With r²SCAN, we obtain for Cu3Au-type PtCu3 a volume of 13 Å³ per atom. Calculations on Ag2 Cl6 Pb1 Sr1 [R-3] (1.5 GPa) with r²SCAN yield a volume of 28 Å³ per atom. With r²SCAN, we obtain for Hg1 Mg3 Te4 [Pm] a volume of 34 Å³ per atom. Calculations on MgCdTe2 [Pm] with PBEsol yield a volume of 34 Å³ per atom. Calculations on ZrAl3-type Pd3In (+1% isotropic strain within the (100) plane) with r²SCAN yield a volume of 16 Å³ per atom. With PBEsol, we obtain for Pt2 Sn1 Sr1 Ti1 [I-4m2] a volume of 21 Å³ per atom. Calculations on CdAs2 [I4122] with PBEsol yield a volume of 25 Å³ per atom. Calculations on O2 Ti1 [P3_221] with PBEsol yield a volume of 20 Å³ per atom. In the lab, O2 Ti1 (P42/mnm) shows a volume of 10.39 Å³/atom (300 K, diffraction). Calculations on Al1 In1 P1 Sb1 [R3m] with SG4 yield a volume of 27 Å³ per atom. With r²SCAN+SOC, we obtain for Cu1 Ru4 Ta3 [Pmmm] a volume of 15 Å³ per atom. With MACE-MPA-0 (machine-learned potential), we obtain for As1 Cd1 Ga1 S1 [R3m] a volume of 25 Å³ per atom. Calculations on Al5 As1 N4 [Imm2] with SG4 yield a volume of 12 Å³ per atom. With r²SCAN, we obtain for ZrTi3S8 [R-3m] a volume of 21 Å³ per atom. With rigid-ion Morse (force field), we obtain for ilmenite-type MgGeO3 [R-3] (-0.5% [0001] uniaxial strain) a volume of 10 Å³ per atom. When unstrained MgGeO3 (R-3) is measured, the volume is 9.67 Å³/atom (diffraction). With r²SCAN, we obtain for Ce2 N2 Se1 [P-3m1] (-2% isotropic strain within the (0001) plane) a volume of 18 Å³ per atom. With rVV10, we obtain for As1 Au1 Te1 [Cm] a volume of 26 Å³ per atom. Calculations on F2 H1 K1 [R-3m] with r²SCAN+D3(BJ) yield a volume of 17 Å³ per atom. Measurements on F2 H1 K1 (I4/mcm) find a volume of 13.68 Å³/atom (diffraction). Calculations on Au1 Br1 Cs1 Rb1 [F-43m] with HSE06 yield a volume of 40 Å³ per atom. With r²SCAN+SOC, we obtain for ZrGe2 [P6222] a volume of 18 Å³ per atom. As measured, ZrGe2 (Cmcm) has a volume of 17.78 Å³/atom (diffraction). With HSE06, we obtain for Hf1 O4 Si1 [P4/nbm] a volume of 10 Å³ per atom. Experimentally, Hf1 O4 Si1 (I41/amd) has a volume of 10.73 Å³/atom (diffraction). With PBEsol, we obtain for Ag1 Pt2 Si1 [C2/m] a volume of 15 Å³ per atom. Calculations on Bi1 S2 Sb3 Te4 [R3m] with r²SCAN+D3(BJ) yield a volume of 30 Å³ per atom. With HSEsol, we obtain for La2 O2 Se1 [P-3m1] a volume of 20 Å³ per atom. When La2 O2 Se1 (P-3m1) is measured, the volume is 20.44 Å³/atom (diffraction). Calculations on Sn3O4 [Pbam] with PBEsol yield a volume of 16 Å³ per atom. With OFR2, we obtain for WMoRu2 [Cmmm] a volume of 15 Å³ per atom. Calculations on CuGaSeTe [I212121] (+1.6% biaxial strain in the (100) plane) with HSE06 yield a volume of 25 Å³ per atom. With PET-OMAD-S (machine-learned potential), we obtain for anti-CdI2-type Ti2O [P-3m1] a volume of 12 Å³ per atom. Calculations on Hf1 O4 Zr1 [P2_1/m] with r²SCAN yield a volume of 12 Å³ per atom. With B3PW91, we obtain for Si [Ia-3] (at 1.5 GPa) a volume of 18 Å³ per atom. Experiment gives Si (Ia-3) at ambient pressure a volume of 18.26 Å³/atom (diffraction). Calculations on Cu1 Ga1 O6 W2 [R3] with HISS yield a volume of 10 Å³ per atom. Calculations on Co2 La1 Si1 [R-3m] with r²SCAN yield a volume of 17 Å³ per atom. Calculations on S3 Se1 Sr4 [Pm-3m] with r²SCAN yield a volume of 28 Å³ per atom.